Crystal  Space group  System  Method  Remark  Result  experiment
Rb2K2Se3S3  #8  -  PW91  -  average electron effective mass 0.53 m_e  -
Mn2ZrTiO6  #146  -1.5% biaxial strain in the (0001) plane  LAK  -  net spin moment 0.00 μB per atom  -
Bi4SeTe5  -  sheet  HSE06@PBE  doubtful  E_vac − E_CBM 4.51 eV  -
titanium monoselenide  #62  -  DFT (LDA)  -  DOS within ~0.4 eV of EF 0.628 states/eV per atom  -
LiAsCr4O8  #119  -  DFT-PBEsol  -  maximum spin magnetic moment on a single atom 2.247 Bohr magnetons  -
TiMoSSe3  P3m1  on the lattice of WMoSSe3  rev-vdW-DF2  -  DOS within ~0.2 eV of EF 0.238 states/eV per atom  -
STiO4  Cmmm  -  PET-MAD-S 1.6 (machine-learned potential)  without LO-TO splitting  maximum zone-center phonon frequency (no LO-TO splitting) 664 cm-1  -
AuCuMg2Si2  #22  on the lattice of AuCuZn2Si2  AM05  -  DOS within ~0.2 eV of EF 0.366 states/eV per atom  -
HfNb5CN5  #99  -  PET-OMat-S (machine-learned potential)  -  elastic constant C11 459.1 GPa; elastic constant C12 276.4 GPa; elastic constant C13 122.4 GPa; elastic constant C33 489.8 GPa; elastic constant C44 -108.6 GPa  -
AuGaAl  F-43m  +4.5% biaxial strain in the (001) plane, other dimensions held  SevenNet-0 (machine-learned potential)  -  strain-induced change in total energy 35.59 meV/atom; mean biaxial stress (tension positive) 5.873 GPa  -
NiAgSn2Al2  P-6m2  -  PET-OMat-S (machine-learned potential)  -  elastic constant C44 7.17 GPa; polycrystalline Poisson's ratio ν (Hill average) 0.430; isotropic aggregate VP 3.475 km s⁻¹; polycrystalline transverse sound velocity 1.214 km s⁻¹; θD from the mean sound velocity 151.9 K  -
Cd3BeS2Se2  #35  -  MACE-MPA-0+D3(BJ) (machine-learned potential)  -  formation energy from the elements -0.67 eV atom⁻¹  -
Na2S  P42/mnm  -  PBEsol+D3(BJ)  doubtful  hole eff. mass (directional harmonic avg.) 0.982 m_e  -
NbMo2CN2  #187  -  DFT (LDA)  doubtful: it includes the strain energy of another functional's geometry  formation energy from the elements -1.06 eV atom⁻¹  -
NiAs-type molybdenum mononitride  #194  -2% uniaxial strain along [1-100]  DFT (LDA)  -  volume 9.6 Å³ per atom  unstrained MoN (P63mc): volume = 10.01 Å³/atom (diffraction)
Sr3Zr2PbO9  #123  -  DFT-r2SCAN  -  formation energy from the elements -3.01 eV atom⁻¹  -
NbReS4  P-6m2  at 2 GPa  DFT (LDA)  -  DOS within ~0.2 eV of EF 0.739 states/eV per atom  -
melilite-type Eu2MgSi2O7  -  -  PBE+U  -  formation energy from the elements -3.37 eV atom⁻¹  -
ZrPt3Se8  #10  -  PBE+D3(BJ)  -  shortest Pt–neighbor distance in the first coordination shell 2.507 angstrom; d_max from Pt to its first coordination shell 2.596 angstrom  -
cubic BTO  #221  +2% biaxial strain in the (001) plane  DFT-PBE  -  lowest zone-center optical phonon frequency (negative if imaginary) -314.3 cm-1  -
Pt2GeSi  P21/m  -  DFT-r2SCAN  -  DOS within ~0.2 eV of EF 0.226 states/eV per atom  -
cristobalite-type boron phosphate  #82  -  HSE06@PBE  -  theoretical smallest direct gap 9.627 eV  -
NaCl-type strontium selenide  -  -  DFT-PBE  -  volume 31.4 Å³ per atom  volume = 30.23 Å³/atom (diffraction)
Ta3VO10  Pm  -  DFT-PBEsol  doubtful  average electron effective mass 1.53 m_e  -